Task: estimate the DFT (r2SCAN) result for L21 SnZrCo₂ (remark: without LO-TO splitting).
Answer: highest-frequency Γ mode without LO–TO splitting 210 cm-1

Task: estimate the DFT (r2SCAN) result for PtMgSi (Pnma, no. 62) (remark: without LO-TO splitting).
Answer: highest-frequency Γ mode without LO–TO splitting 390 cm-1

Task: estimate the DFT (r2SCAN) result for layered perovskite RuSr₂O₄ (remark: has imaginary modes; without LO-TO splitting).
Answer: highest-frequency Γ mode without LO–TO splitting 631 cm-1
In the lab, it shows a highest zone-centre phonon of 695.5 cm⁻¹ (K2NiF4-type tetragonal, single crystal, 15 K, inelastic neutron scattering).

Q: What does r2SCAN+rVV10 give for ordered Sr₃As₁.₅P₀.₅ (P2₁/c, no. 14) (remark: has imaginary modes; without LO-TO splitting)?
A: The highest-frequency Γ mode without LO–TO splitting is 269 cm-1.

Task: estimate the r2SCAN+rVV10 result for SnSr₂Se₃ (C2/c, no. 15) (remark: without LO-TO splitting).
Answer: highest-frequency Γ mode without LO–TO splitting 160 cm-1

Task: estimate the DFT (r2SCAN) result for B20 RuGe (P213) (remark: without LO-TO splitting).
Answer: highest-frequency Γ mode without LO–TO splitting 298 cm-1

Task: estimate the r2SCAN+rVV10 result for BaLi₂SiSe₄ (I-42m, no. 121) (remark: without LO-TO splitting).
Answer: highest-frequency Γ mode without LO–TO splitting 416 cm-1

Task: estimate the DFT (r2SCAN) result for Ag₂SiO₃ (P2₁2₁2₁, no. 19) (remark: without LO-TO splitting).
Answer: highest-frequency Γ mode without LO–TO splitting 1000 cm-1

Q: What does r2SCAN+U give for rhodonite (MnSiO₃) (remark: without LO-TO splitting)?
A: The highest-frequency Γ mode without LO–TO splitting is 1130 cm-1.

Q: What does r2SCAN+rVV10 give for Ba2PCl (R-3m) (remark: without LO-TO splitting)?
A: The highest-frequency Γ mode without LO–TO splitting is 226 cm-1.

Q: What does DFT (r2SCAN) give for BaCu2SnS4 (C2) (remark: without LO-TO splitting)?
A: The highest-frequency Γ mode without LO–TO splitting is 372 cm-1.

Task: estimate the DFT (r2SCAN) result for Cd₅B₃O₉Cl (Cm, no. 8) (remark: without LO-TO splitting).
Answer: highest-frequency Γ mode without LO–TO splitting 1329 cm-1

Q: What does DFT (r2SCAN) give for Ba2SrF8 (C2/m) (remark: without LO-TO splitting)?
A: The highest-frequency Γ mode without LO–TO splitting is 376 cm-1.

Task: estimate the r2SCAN+rVV10 result for In2GeTe (I-42d) (remark: without LO-TO splitting).
Answer: highest-frequency Γ mode without LO–TO splitting 247 cm-1

Task: estimate the DFT (r2SCAN) result for SbBO₄ (I4₁/amd, no. 141) (remark: without LO-TO splitting).
Answer: highest-frequency Γ mode without LO–TO splitting 975 cm-1

Q: What does r2SCAN+rVV10 give for CsCeCuS3 (Cmcm) (remark: without LO-TO splitting)?
A: The highest-frequency Γ mode without LO–TO splitting is 328 cm-1.

Task: estimate the DFT (r2SCAN) result for CuAs2O6 (C2/c) (remark: has imaginary modes; without LO-TO splitting).
Answer: highest-frequency Γ mode without LO–TO splitting 926 cm-1

Task: estimate the r2SCAN+U result for CaMn₃P₄O₁₄ (P2₁/c, no. 14) (remark: without LO-TO splitting).
Answer: highest-frequency Γ mode without LO–TO splitting 1214 cm-1

Q: What does DFT (r2SCAN) give for CoFe₇ (P4/mmm, no. 123) (remark: without LO-TO splitting)?
A: The highest-frequency Γ mode without LO–TO splitting is 311 cm-1.

Q: What does DFT (r2SCAN) give for BaGe2O2N2 (Pbcn) (remark: has imaginary modes; without LO-TO splitting)?
A: The highest-frequency Γ mode without LO–TO splitting is 871 cm-1.

Q: What does DFT (r2SCAN) give for ScNiGe (Pnma) (remark: without LO-TO splitting)?
A: The highest-frequency Γ mode without LO–TO splitting is 289 cm-1.

Task: estimate the r2SCAN+U result for double perovskite MnNiY₂O₆ (remark: without LO-TO splitting).
Answer: highest-frequency Γ mode without LO–TO splitting 645 cm-1

Task: estimate the DFT (r2SCAN) result for La3CuGeS7 (P63) (remark: without LO-TO splitting).
Answer: highest-frequency Γ mode without LO–TO splitting 418 cm-1

Task: estimate the r2SCAN+U result for FeOF (Pmn2₁, no. 31) (remark: without LO-TO splitting).
Answer: highest-frequency Γ mode without LO–TO splitting 734 cm-1

Q: What does DFT (r2SCAN) give for Fe₂EuAs₂ (I4/mmm, no. 139) (remark: without LO-TO splitting)?
A: The highest-frequency Γ mode without LO–TO splitting is 275 cm-1.
As measured, Fe2EuAs2 (I4/mmm) has a highest zone-centre phonon of 263.4 cm⁻¹ (infrared reflectivity).

Task: estimate the r2SCAN+rVV10 result for beta-HfNBr (R-3m) (remark: without LO-TO splitting).
Answer: highest-frequency Γ mode without LO–TO splitting 615 cm-1

Task: estimate the DFT (r2SCAN) result for NaCuO (I4/mmm) (remark: without LO-TO splitting).
Answer: highest-frequency Γ mode without LO–TO splitting 606 cm-1

Task: estimate the DFT (r2SCAN) result for CuPSe (Pnma, no. 62) (remark: without LO-TO splitting).
Answer: highest-frequency Γ mode without LO–TO splitting 416 cm-1

Task: estimate the DFT (r2SCAN) result for orthorhombic RbClO₄ (remark: without LO-TO splitting).
Answer: highest-frequency Γ mode without LO–TO splitting 1186 cm-1

Task: estimate the r2SCAN+U result for SrNi₂As₂O₈ (R-3, no. 148) (remark: without LO-TO splitting).
Answer: highest-frequency Γ mode without LO–TO splitting 911 cm-1

Q: What does DFT (r2SCAN) give for TiK₂Si₃O₉ (R3, no. 146) (remark: without LO-TO splitting)?
A: The highest-frequency Γ mode without LO–TO splitting is 1119 cm-1.

Q: What does r2SCAN+U give for Sr2NiTeO6 (I4/m) (remark: without LO-TO splitting)?
A: The highest-frequency Γ mode without LO–TO splitting is 745 cm-1.
As measured, Sr2NiTeO6 (C2/m) has a highest zone-centre phonon of 762 cm⁻¹ (powder, Raman).